According to PW91, vulcanite (CuTe) (space group Pmmn) has a computed band gap of 0.00 eV.
According to PBE, Mg3As2P4 (space group No. 215) has a computed band gap of 0.00 eV.
At the PBEsol level, an atomically thin sheet of HfPtS4 (space group No. 10) (1L) shows a computed band gap of 0.74 eV.
According to LDA, a slab model of the (110) surface of GaAs (gallium arsenide) (around 10 Å in thickness) has a computed band gap of 0.79 eV.
According to PBE, the (10-10) surface of TaSiC2 (space group No. 186) (13.9 Å thick) has a computed band gap of 0.00 eV.
Experimentally, Nb3Si (Pm-3n) has a band gap of 0 eV (A15, a metal, no gap). According to LDA, A15 Nb3Si (space group Pm-3n) has a computed band gap of 0.00 eV.
At the PBE+D3 level, SbBr3 (antimony tribromide) (space group No. 12) shows a computed band gap of 2.18 eV.
According to r2SCAN0, NaAg3Ge2S6 (space group P1) has a computed band gap of 3.05 eV.
At the PBE+D3 level, the (010) surface of ordered Mg0.8Cd0.2O (space group No. 71) (8.7 Å thick) shows a computed band gap of 2.28 eV.
At the HSE06 level, a sheet of WMo3S8 (space group Cm) (2 layers) shows a computed band gap of 1.84 eV.
According to WC, a sheet of Mo3Se5S has a computed band gap of 1.50 eV.
According to PBEsol+D3(BJ), the (110) surface of ordered Mg0.5Cd0.5Se (space group No. 31) (7.6 Å thick) has a computed band gap of 1.04 eV.
When bulk Ru (hexagonal, P63/mmc) is measured, the band gap is 0 eV (a metal, no gap). According to PBEsol, the (10-10) surface of hcp ruthenium (space group No. 194) (11.6 Å thick) has a computed band gap of 0.00 eV.
In experiments on bulk KMgBi (P4/nmm), the band gap is 0.02 eV (single crystal, 5.2 K, scanning tunnelling spectroscopy). According to HSE06@PBE, the (100) surface of KMgBi (space group No. 129) (12.2 Å thick) has a computed band gap of 0.90 eV.
When MoTe2 (P63/mmc) is measured, the optical gap is 1.1 eV (nanostructure, 1 layer, absorption spectrum). According to rVV10, an atomically thin sheet of 2H-molybdenum ditelluride (1L) has a computed band gap of 1.03 eV.
According to RPBE, the (100) surface of Ru2Ir (space group No. 71) (8.1 Å thick) has a computed band gap of 0.00 eV.
At the RPBE level, the (11-20) surface of MoSiC2 (space group No. 160) (9.3 Å thick) shows a computed band gap of 0.00 eV.
According to HSE06, Cs2PbSnBr5Cl (space group Amm2) has a computed band gap of 1.35 eV.
At the PBE level, GaAl5Sb3As3 (space group No. 6) shows a computed band gap of 0.67 eV.
In experiments on bulk InN (P63mc), the band gap is 0.7 eV (approximate). At the PBEsol level, the (11-20) surface of hexagonal indium nitride (5.3 Å thick) shows a computed band gap of 0.42 eV.
At the HSE06@PBE level, the (110) surface of ordered Sn0.5Si0.5O2 (space group No. 20) (5.1 Å thick) shows a computed band gap of 4.42 eV.
As measured, WSSe (P3m1) has an optical gap of 1.89 eV (film, 1 layer, 4 K, reflectance contrast and photoluminescence). According to rev-vdW-DF2, 2H-WSSe has a computed band gap of 0.78 eV.
In the lab, bulk NiAl3 (Pnma) shows a band gap of 0 eV (metallic, no gap). At the WC level, the (010) surface of NiAl3 (space group P21/m) (8.6 Å film) shows a computed band gap of 0.00 eV.
At the PBEsol level, MnGaSn (space group No. 129) shows a computed band gap of 0.00 eV.